According to HSE, Sr4NiAu (P4/mmm) has an average volume per atom of 36.2 Å³ per atom. At the PET-OMat-S (machine-learned potential) level, Ga2ZnSSe3 (P1) shows an average volume per atom of 24.3 Å³ per atom. At the GGA-PBEsol level, barium phosphide (BaP) (C2/m) shows an average volume per atom of 29.4 Å³ per atom. At the TM level, β-Si3N4 shows an average volume per atom of 10.4 Å³ per atom. Measurements on it find a volume of 10.40 Å³/atom (295 K, diffraction). At the HSE level, the W-Nb-Mo compound W2NbMo (P-1) shows an average volume per atom of 16.1 Å³ per atom. According to BEEF-vdW, the Ti-Pd compound Ti3Pd5 (P4/mmm) (+1.6% isotropic strain within the (110) plane) has an average volume per atom of 16.2 Å³ per atom. At the r2SCAN+D3(BJ)-ATM level, ZnBiI (Cmcm) shows an average volume per atom of 36.1 Å³ per atom. According to GGA-PBEsol, cesium barium manganese bromide (Cs2BaMnBr6) (P-3m1) has an average volume per atom of 39.6 Å³ per atom. According to GGA-PBEsol, zinc blende CdS (-1% [001] uniaxial strain) has an average volume per atom of 24.7 Å³ per atom. As measured, unstrained CdS (F-43m) has a volume of 24.81 Å³/atom (diffraction). According to r²SCAN, strontium cadmium zinc silicide (SrCdZn2Si2) (P-3m1) has an average volume per atom of 20.6 Å³ per atom. At the PBEsol+D3(BJ) level, Na2TeBr6 (Fm-3m) shows an average volume per atom of 29.5 Å³ per atom. At the GGA-PBEsol level, Ba2Se2S (Cmc2_1) shows an average volume per atom of 30.3 Å³ per atom. At the r²SCAN level, the Ir-Pt compound IrPt4 (I4/m) (+1% [110] uniaxial strain) shows an average volume per atom of 15.1 Å³ per atom. According to GGA-PBEsol, B8 AlP has an average volume per atom of 15.9 Å³ per atom. According to r²SCAN, Mg4Al (I4/m) has an average volume per atom of 21.1 Å³ per atom. According to GGA-PBEsol, ordered Al0.5In0.5P0.25As0.25Sb0.5 (Fmm2) (+1% [100] uniaxial strain) has an average volume per atom of 27.8 Å³ per atom. According to HSEsol, vanadium tin oxide (V3SnO8) (Immm) has an average volume per atom of 10.0 Å³ per atom. According to r²SCAN, ordered AlAs0.5Sb0.5 (P3m1) (+0.5% isotropic strain within the (0001) plane) has an average volume per atom of 26.3 Å³ per atom. At the BLYP+D3(BJ) level, AlGaNP (R3m) shows an average volume per atom of 15.9 Å³ per atom. At the r2SCAN+SOC level, the Ir-Ni compound Ir5Ni (P4/mmm) (+2% isotropic strain within the (110) plane) shows an average volume per atom of 14.0 Å³ per atom. According to HISS, Ga2CuAsS2 (I-4m2) (-1% [100] uniaxial strain) has an average volume per atom of 19.8 Å³ per atom. At the HSE level, tin mercury sulfide (SnHgS2) (P3m1) (+0.5% [11-20] uniaxial strain) shows an average volume per atom of 30.6 Å³ per atom. At the r2SCAN+D3(BJ) level, CS2 (R-3c) (under an applied pressure of 8 GPa) shows an average volume per atom of 17.9 Å³ per atom. At the N12 level, the Sc-Zr-Ru-Pt compound ScZrRuPt (I-4m2) shows an average volume per atom of 17.1 Å³ per atom. According to r2SCAN+D3(BJ), Ca2PF (Pmmn) (+3% biaxial strain in the (001) plane) has an average volume per atom of 21.5 Å³ per atom. At the r²SCAN level, Si (Ia-3) shows an average volume per atom of 18.3 Å³ per atom. In experiments on it, the volume is 18.26 Å³/atom (diffraction). According to r²SCAN, francium gallium sulfide (FrGaS2) (C2/c) has an average volume per atom of 32.8 Å³ per atom. According to HISS, the Ni-Ag-In compound NiAg2In (I4/mmm) has an average volume per atom of 16.5 Å³ per atom. At the r²SCAN level, Ga5N2As3 (Imm2) shows an average volume per atom of 17.5 Å³ per atom. At the Stillinger-Weber (force field) level, Cd4S3Se (Cm) shows an average volume per atom of 25.5 Å³ per atom. According to WC, half-Heusler SnPtSc has an average volume per atom of 21.4 Å³ per atom. Measurements on SnPtSc (P-62c) find a volume of 19.13 Å³/atom (diffraction). According to LDA, zirconium arsenide (Zr2As) (I4/mmm) (under an applied pressure of 16 GPa) has an average volume per atom of 17.1 Å³ per atom.